First-principles data

crystal; space group; system; functional; remark; result; expt.
TiHfCN; P4/mmm; -; PBEsol; -; K_0 266 GPa; -
monoclinic RuPtNi6Si8; Pm; -; GFN1-xTB (tight binding); doubtful: it relaxed to a cell whose proportions differ from the given one's by over 8%; average volume per atom 14 Å3/atom; -
cubic La2MnTiO6; Fm-3m; -; PBEsol; doubtful; highest spin magnetic moment among all atomic sites 1.161 μ_B; -
In2GaP3; C2221; -; MACE-MPA-0 (machine-learned potential); -; K_0 72 GPa; -
TaNbC2; P-6; -; PBE; -; "a 5.299 angstrom; cell parameter along the c axis 6.022 angstrom; mass density 10.14 g/cc; average nearest-neighbor distance 2.167 angstrom; minimum first-shell coordination distance d_min of Ta 2.144 angstrom; maximum first-shell bond length around tantalum 2.205 angstrom"; -
monoclinic TiPtP2Cl2; P2/m; lattice fixed to that of ZrPtP2Cl2; r2SCAN; doubtful; DOS within ~0.2 eV of E_F 0.238 states/eV per atom; -
monoclinic Zr2SnPtS8; C2/m; (100) biaxial strain, ε = +2.4%; PBE; -; "maximum first-shell bond length around tin 2.669 angstrom; relative change in the (100) interplanar spacing -2.373 %"; -
WCoGe; P-62m; no spin; LDA (VWN); -; DOS within ~0.4 eV of E_F 1.143 states/eV per atom; -
cubic SnAg2Cd; Fm-3m; external pressure of 12 GPa; LDA; -; DOS within ~0.2 eV of E_F 0.303 states/eV per atom; -
orthorhombic WVO4; Cmmm; (001)-layered antiferromagnetic order; PBE; -; "DOS within ~0.4 eV of E_F 0.548 states/eV per atom; highest spin magnetic moment among all atomic sites 1.159 μ_B; ΔE with respect to the FM-initialized state 6.01 meV per V atom"; -
cubic WCo; Pm-3m; lattice fixed to that of TaCo; LDA (VWN); -; "DOS within ~0.4 eV of E_F 1.629 states/eV per atom; highest spin magnetic moment among all atomic sites 1.013 μ_B"; -
triclinic CuMnO2; P-1; -; PBEsol; -; "a 2.845 angstrom; b-axis length 3.084 angstrom; cell parameter along the c axis 5.867 angstrom; mass density 5.595 g/cc; average nearest-neighbor distance 1.845 angstrom; minimum first-shell coordination distance d_min of Cu 1.824 angstrom"; "a = 5.575, b = 2.88, c = 5.893 Å (triclinic distorted delafossite, C-1 setting, 2 K, neutron powder diffraction, on the paper's own axes); CuMnO2 (crednerite, C2/m): density 5.34 g/cm³"
tetragonal GeSc2S2Te2; I-4m2; -; PBE; doubtful: it includes the strain energy of another functional's geometry; formation energy from the elements -1.0 eV atom⁻¹; -
orthorhombic silicon(IV) sulfide; -; -; PBE0; -; theoretical lowest direct band-gap energy E_dir 4.934 eV; -
ZrSnS4; P3m1; +1.5% shear strain between [1-100] and [0001]; PET-OMat-S+D3(BJ) (machine-learned potential); -; "strain energy E_s 0.116 meV/atom; tangential stress 0.117 GPa"; -
cubic cesium tin tribromide; -; -; r2SCAN; -; average electron effective mass 0.12 m_0; -
trigonal TaMoSe2Te2; P3m1; (0001) biaxial strain, ε = +2.4%; rev-vdW-DF2; -; average volume per atom 25 Å3/atom; -
hexagonal Ni2Te3O9; P63/m; -; PBE+U; -; total magnetic moment per atom 0.0 μB/atom; -
trigonal Hf3Nb2Te10; P-3m1; lattice fixed to that of Hf3V2Te10; PBE; doubtful: the average over energy may be far from the value at the Fermi level itself, and can even change the other way; DOS within ~0.4 eV of E_F 0.420 states/eV per atom; -
hexagonal Ba3V2IrO9; P63/mmc; -; r2SCAN; -; total magnetic moment per atom 0.0 μB/atom; -
monoclinic Al2PAs; Cm; (001) biaxial strain, ε = -0.8%; GFN1-xTB (tight binding); -; average volume per atom 21 Å3/atom; -
monoclinic In3Ga4AlP8; Pm; -; GFN1-xTB (tight binding); -; average volume per atom 23 Å3/atom; -
wurtzite aluminium nitride; P63mc; -; PBE0@PBE; -; theoretical band-gap energy 6.2 eV; band gap 6.05 eV (2H, direct)
monoclinic Ga7BP8; Pm; -; LDA; doubtful: it includes the strain energy of another functional's geometry; formation energy from the elements -0.3 eV atom⁻¹; -
tetragonal MgHgCl4; P-4m2; external pressure of 4 GPa; B3LYP; -; theoretical band-gap energy 3.6 eV; -
rhombohedral GaAl4As4Sb; R3m; (0001) biaxial strain, ε = -2.4%; GFN1-xTB (tight binding); -; average volume per atom 22 Å3/atom; -
WC-type molybdenum mononitride; -; -; LDA; doubtful: it includes the strain energy of another functional's geometry; formation energy from the elements -0.7 eV atom⁻¹; MoN (phase not stated): formation enthalpy -17 kcal/mol
NbFe3; Fm-3m; -; SevenNet-l3i5 (machine-learned potential); -; lowest q = 0 optical phonon frequency ν_opt (minus sign if imaginary) 200.8 1/cm; -
perovskite BaZrS3; Pnma; +1.5% biaxial strain in the (010) plane; PBE; -; theoretical lowest direct band-gap energy E_dir 1.011 eV; unstrained BaZrS3 (Pnma): band gap 1.94 eV (powder)
CsCl-type LaAg; -; -; PBEsol; -; K_0 57 GPa; bulk modulus 48.9 GPa (270 K, from measured elastic constants)
rhombohedral cadmium germanium nitride; R3m; (0001) biaxial strain, ε = -1%; PBE; -; average volume per atom 14 Å3/atom; -
rhombohedral SnGeTe2; R3m; (0001) biaxial strain, ε = -1%; PBEsol; -; relative change in the (0001) interplanar spacing 1.047 %; -